First-principles data

An isolated sheet of WS<sub>2</sub> (P6<sub>3</sub>/mmc) (3 layers thick) was studied in SevenNet-0+D3(BJ) (machine-learned potential), where its energy of cleavage equals 0.53 J m⁻².

HfZrTiN<sub>3</sub> (P3m1) was studied in DFT (PBEsol), where its N(E) within ~0.4 eV of E<sub>F</sub> equals 0.340 states/eV per atom.

Within DFT (PBEsol), the (11-20) facet of GaAlNAs (P3m1) (7.1 Å thick layer) is found to have a valence band maximum below the vacuum level of 5.00 eV.

Within DFT (PBE), a Cu<sub>Ag</sub> center in AgInTe<sub>2</sub> (R3m) (sublattice concentration 1/7) is found to have a substitutional energy of -0.02 eV.

Rb<sub>2</sub>SbBr<sub>6</sub> (Fm-3m) was studied in PET-MAD-S 1.6 (machine-learned potential), where its enthalpy of formation equals -1.40 eV atom⁻¹.

A Fe<sub>Co</sub> center in Co<sub>2</sub>Al<sub>3</sub> (C2/m) (8.33% Fe doping) was studied in DFT (PBEsol), where its cell parameter a equals 8.578 angstrom, its b equals 2.738 angstrom, its lattice constant c equals 6.460 angstrom, its mean dopant–neighbour distance over the 12 closest atoms equals 2.584 angstrom and its change in cell volume per atom equals -0.019 %.

Experiment gives SrTiO3 (perovskite, I4/mcm) a band gap of 3.25 eV (single crystal, 8 K, time-gated photoluminescence). Within B3LYP, a Ti<sub>Sr</sub><sup>0</sup> center in tetragonal SrTiO<sub>3</sub> (40 atoms/cell) (remark: doubtful: the moment doesn't fit the electron count, so bands are partly filled on this k-mesh) is found to have a calculated width of the largest electronic gap close to E<sub>F</sub> of 1.745 eV, a calculated energy gap between occupied and unoccupied states of 0.000 eV, a total magnetization of the cell of 0.750 μ_B and a highest spin magnetic moment among all atomic sites of 0.929 μ_B.

Measurements on AlCu (C2/m) find a volume of 14.03 Å³/atom (diffraction). Within DFT (PBE), AlCu (R-3m) is found to have a mean atomic volume of 13.9 Å³/atom.